Computed values

Task: estimate the DFT-r2SCAN result for Zn3H2Cl4 [C222].
Answer: heat of formation -0.89 eV/atom

Task: estimate the r2SCAN+rVV10 result for PdPtCuZn [I4/mmm].
Answer: heat of formation -0.42 eV/atom

Task: estimate the DFT-r2SCAN result for CoTiVS4 [Cm, No. 8].
Answer: heat of formation -1.19 eV/atom

Q: What does DFT-PBE give for Cs2PtSb2 [Cmmm, No. 65]?
A: The heat of formation is -0.46 eV/atom.

Q: What does r2SCAN+rVV10 give for PbAl2Te4 [I422, No. 97]?
A: The heat of formation is -0.49 eV/atom.

Task: estimate the DFT-r2SCAN result for YNiZn [P63/mmc, No. 194].
Answer: heat of formation -0.39 eV/atom

Task: estimate the DFT-r2SCAN result for MgMn4S8 [R-3m, No. 166].
Answer: heat of formation -0.94 eV/atom

Q: What does r2SCAN+rVV10 give for Cs2PtPo2 [Cmc21, No. 36]?
A: The heat of formation is -0.78 eV/atom.

Q: What does DFT-r2SCAN give for Na3TiSb2 [Ibam]?
A: The heat of formation is -0.57 eV/atom.

Q: What does DFT-PBE give for BiTe [Fm-3m]?
A: The heat of formation is -0.07 eV/atom.
As measured, BiTe (P-3m1) has a formation enthalpy of -34 kJ/mol, or -0.1762 eV/atom (298 K, EMF of concentration cells).

Q: What does DFT-r2SCAN give for LiHf2AsS3 [P-1, No. 2] (spin polarization neglected)?
A: The heat of formation is -1.53 eV/atom.

Q: What does DFT-r2SCAN give for BaV2H6 [Fd-3m, No. 227]?
A: The heat of formation is -0.44 eV/atom.

Q: What does DFT-r2SCAN give for CuO [P42/mmc, No. 131]?
A: The heat of formation is -0.77 eV/atom.
Experimentally, CuO (tenorite, C2/c) has a formation enthalpy of -157.3 kJ/mol (298 K).

Task: estimate the DFT-PBE result for Na4LiAlO4 [C2/c].
Answer: heat of formation -1.83 eV/atom

Task: estimate the DFT-r2SCAN result for CsNaCuS3 [C2/m].
Answer: heat of formation -0.77 eV/atom

Q: What does DFT-r2SCAN give for LaTaO4 [Cmcm, No. 63]?
A: The heat of formation is -3.48 eV/atom.

Q: What does DFT-PBE give for LaPtSi [P63/mmc, No. 194]?
A: The heat of formation is -1.12 eV/atom.

Q: What does r2SCAN+rVV10 give for CrSBr [Pmmn, No. 59]?
A: The heat of formation is -1.07 eV/atom.

Task: estimate the rev-vdW-DF2 result for Ge2N2ICl [Pc].
Answer: heat of formation -0.33 eV/atom

Q: What does r2SCAN+U give for MnF4 [P-1, No. 2]?
A: The heat of formation is -2.38 eV/atom.
In the lab, MnF4 (phase not stated) shows a formation enthalpy of -1108 kJ/mol (298 K).

Q: What does DFT-r2SCAN give for K4CuO4 [I-4, No. 82]?
A: The heat of formation is -1.04 eV/atom.

Q: What does r2SCAN+rVV10 give for LiRuIF5 [P-1, No. 2]?
A: The heat of formation is -2.02 eV/atom.

Q: What does DFT-PBE give for NbWNi2B2 [Pmc21, No. 26]?
A: The heat of formation is -0.48 eV/atom.

Q: What does PBE0 give for KF2 [I4/mmm, No. 139]?
A: The heat of formation is -1.88 eV/atom.